DFT results

Task: estimate the MACE-MPA-0 (machine-learned potential) result for NaAuC$_2$N$_2$ (R$\bar{3}$).
Answer: G$_H$ 8.81 GPa, VRH Young's modulus 23.77 GPa, elastic tensor component C$_{11}$ 31.74 GPa, elastic tensor component C$_{12}$ 13.52 GPa, elastic tensor component C$_{13}$ 25.08 GPa and elastic tensor component C$_{33}$ 76.18 GPa

Q: What does PBEsol give for AlGaMgO$_4$ (R3m) (pressurized to 3 GPa)?
A: The calculated band gap is 3.04 eV.

Task: estimate the PBE result for NaPdSi2 (Cmcm).
Answer: electronic DOS in a window of about ±0.2 eV centered on the Fermi energy 0.461 states/eV per atom

Q: What does PET-MAD-S 1.6 (machine-learned potential) give for Na$_2$CuP (Cmcm) (+1.2% [100] uniaxial strain)?
A: The volume per atom is 19.5 Å^3/atom.
In experiments on unstrained Na2CuP (Cmcm), the volume is 20.05 Å³/atom (diffraction).

Task: estimate the PBE result for tetragonal ErFe₄B₄ (#137).
Answer: unit-cell parameter a 5.010 Å and lattice parameter c 6.933 Å

Q: What does PBE+D3(BJ) give for GaVTe$_4$ (P2/m) (-1.5% [001] uniaxial strain)?
A: The longest V–neighbour distance in the first coordination sphere is 2.709 Å.

Q: What does AM05 give for ZrGeSi2O8 (C2/m)?
A: The calculated band gap is 2.95 eV.

Task: estimate the GFN1-xTB (tight binding) result for WMo$_3$S$_6$Se$_2$ (Pmm2) (remark: doubtful: it relaxed to a cell whose proportions differ from the given one's by over 8%).
Answer: volume per atom 18.0 Å^3/atom

Task: estimate the SevenNet-0 (machine-learned potential) result for TiO$_2$ (P3$_2$21).
Answer: volume per atom 20.1 Å^3/atom
In experiments on TiO2 (P42/mnm), the volume is 10.41 Å³/atom (diffraction).

Task: estimate the MEAM (force field) result for Fe$_4$Co (Fmmm) (under uniaxial strain of +2% in the [010] direction, other dimensions fixed).
Answer: E(ε) − E(0) 4.408 meV atom⁻¹ and stress along the uniaxial loading direction (positive for tension) 5.964 GPa

Task: estimate the PBE result for Sr2HfZrO6 (Pmm2) (remark: doubtful).
Answer: hole effective mass m$_h$* harmonically averaged over directions 1.696 m_0

Q: What does PBE give for rutile HfO$_2$ (biaxially strained by -1% in the (001) plane)?
A: The frequency of the lowest Γ-point optical mode (negative values denote imaginary frequencies) is 93.46 cm⁻¹ and the mean clamped-ion dielectric constant is 4.658.
Experiment gives unstrained HfO2 (phase not stated) an electronic permittivity of 4 (from refractive index squared).

Q: What does MACE-MPA-0 (machine-learned potential) give for TiAl2 (Cmmm)?
A: The volume per atom is 15.8 Å^3/atom.
As measured, it has a volume of 16.09 Å³/atom (diffraction).

Task: estimate the HSE06 result for B$_2$AsSb (P$\bar{4}$m2) (biaxially strained by -2% in the (001) plane).
Answer: calculated smallest valence-to-conduction band gap at the same k-point 1.680 eV

Q: What does GFN1-xTB (tight binding) give for SnSi$_6$Ge$_7$ (R3)?
A: The volume per atom is 23.6 Å^3/atom.

Q: What does PBEsol give for TaWO$_4$ (I4$_1$md)?
A: The formation energy is -2.34 eV atom⁻¹.

Task: estimate the HSE06@PBE result for Li$_2$TaNbO$_6$ (Amm2) (biaxially strained by -1.5% in the (100) plane).
Answer: calculated band gap 5.36 eV

Q: What does SCAN give for Ag$_5$InSnSb (Pmm2) (biaxially strained by -3% in the (001) plane)?
A: The calculated band gap is 0.00 eV.

Task: estimate the MACE-MPA-0 (machine-learned potential) result for YScTi2O6 (P-3m1).
Answer: incompressibility 176 GPa

Q: What does PBEsol give for CaS (Fm$\bar{3}$m) (fixed SrS cell) (remark: without LO-TO splitting)?
A: The maximum zone-center phonon frequency (no LO-TO splitting) is 143 cm⁻¹.
Experimentally, unstrained CaS (Fm-3m) has a highest zone-centre phonon of 229 cm⁻¹ (single crystal, infrared reflection).

Task: estimate the PBE result for PdNi9Al2 (P4/mmm) (-2% biaxial strain in the (001) plane).
Answer: unit-cell parameter a 3.528 Å, lattice parameter c 10.98 Å, calculated density 8.364 g/cm3, mean nearest-neighbour distance 2.495 Å, min. Al–1NN distance 2.495 Å and longest Al–neighbour distance in the first coordination sphere 2.522 Å

Task: estimate the PBE result for NaFeO$_2$ (C2/m) (biaxially strained by +0.5% in the (100) plane).
Answer: longest Na–neighbour distance in the first coordination sphere 2.415 Å and lattice strain perpendicular to the (100) planes -0.345 %

Q: What does revPBE give for 3C-SiC (F-43m) (+1.5% biaxial strain in the (001) plane) (remark: without LO-TO splitting)?
A: The maximum zone-center phonon frequency (no LO-TO splitting) is 748 cm⁻¹.
Experimentally, unstrained SiC (3C (zinc blende), F-43m) has a highest zone-centre phonon of 797.5 cm⁻¹ (292 K, FTIR reflectance).

Task: estimate the rev-vdW-DF2 result for Ti$_2$SSe$_3$ (P3m1).
Answer: formation energy -1.14 eV atom⁻¹

Q: What does PBE give for AgInCuSn (Pm) (pressurized to 2 GPa)?
A: The volume per atom is 20.4 Å^3/atom.

Task: estimate the rigid-ion Morse (force field) result for ScAl$_3$O$_6$ (R3) (+1.2% [0001] uniaxial strain) (remark: without LO-TO splitting).
Answer: maximum zone-center phonon frequency (no LO-TO splitting) 868 cm⁻¹

Q: What does PET-OMat-S (machine-learned potential) give for Ti$_4$TaNb$_2$Al$_9$ (Pmmm) (biaxially strained by +2% in the (010) plane)?
A: The E(ε) − E(0) is 9.024 meV atom⁻¹ and the average in-plane stress (tensile positive) is 4.420 GPa.

Q: What does r2SCAN+D3(BJ) give for In$_5$Ga$_3$Se$_8$ (P3m1) (+3.6% [0001]/[1$\bar{1}$00] shear strain)?
A: The E(ε) − E(0) is 0.948 meV atom⁻¹ and the shearing stress (τ) is 0.278 GPa.

Q: What does PBE give for beta-Si$_3$N$_4$ (+1.6% [0001] uniaxial strain)?
A: The unit-cell parameter a is 7.639 Å, the lattice parameter c is 2.972 Å, the calculated density is 3.102 g/cm3, the mean nearest-neighbour distance is 1.744 Å, the min. N–1NN distance is 1.742 Å and the longest N–neighbour distance in the first coordination sphere is 1.760 Å.
As measured, unstrained Si3N4 (P63/m) has a = 7.601, c = 2.906 Å (200 K, diffraction). As measured, unstrained Si3N4 (β, P63/m) has a density of 3.1 g/cm³ (ceramic, hot-pressed).

Q: What does LDA give for KAgBr2 (P-3m1)?
A: The formation energy is -1.27 eV atom⁻¹.

Q: What does HSE06 give for In$_3$GaAs$_4$ (P3m1)?
A: The calculated smallest valence-to-conduction band gap at the same k-point is 0.391 eV.
As measured, In0.75Ga0.25As (alloy, F-43m) has a band gap of 0.57 eV (12 K, band-to-band photoluminescence peak).

Q: What does PBEsol give for GdRu$_2$Ge$_2$ (I4/mmm) (biaxially strained by +1% in the (001) plane)?
A: The unit-cell parameter a is 4.254 Å, the lattice parameter c is 9.754 Å, the calculated density is 9.494 g/cm3, the mean nearest-neighbour distance is 2.585 Å, the min. Gd–1NN distance is 3.236 Å and the longest Gd–neighbour distance in the first coordination sphere is 3.597 Å.
Experimentally, unstrained GdRu2Ge2 (I4/mmm) has a = 4.232, c = 9.88 Å (single crystal, 300 K, single-crystal X-ray diffraction).